Simulation summary

MnNiGeSn (space group F-43m, #216) / PET-OMat-S (machine-learned potential) / elastic stiffness constant C11 53.91 GPa / elastic stiffness constant C12 94.39 GPa / elastic stiffness constant C44 -12.71 GPa
delafossite AgTaN2 / DFT (PBE) / electron effective mass m* 0.35 m0
WSeTe, two-dimensional crystal / PW91 / calculated lowest direct bandgap 1.501 eV
cubic LaAlO3, -1% biaxial strain in the (001) plane / revPBE+D3(BJ) / strain energy 2.686 meV atom⁻¹ / average in-plane stress (tensile positive) -4.065 GPa
BeCd4Zn3Te8 (space group Pm), +2% biaxial strain in the (100) plane, other dimensions held / DFT (LDA) / mean NN distance 2.632 Å / shortest Zn nearest-neighbour distance 2.599 Å / maximum first-shell Zn–neighbour separation r_max 2.680 Å
wurtzite CdTe, -3% biaxial strain in the (0001) plane / DFT (PBE) / mean atomic volume 35 Å³/atom; vs experiment: unstrained CdTe (F-43m): volume 34.01 Å³/atom (diffraction)
tantalum platinum telluride (TaPtTe4) (space group P2/m, #10) / PBE+D3(BJ) / mass per unit volume 9.436 g cm⁻³ / mean NN distance 2.736 Å / length of lattice vector a 5.821 Å / b 3.844 Å / cell parameter along the c axis 6.974 Å / lattice angle β of the conventional cell 91.13 deg
Nb5CN4 (space group R-3m), at 20 GPa / DFT (r2SCAN) / ΔV/V_0 -5.527 %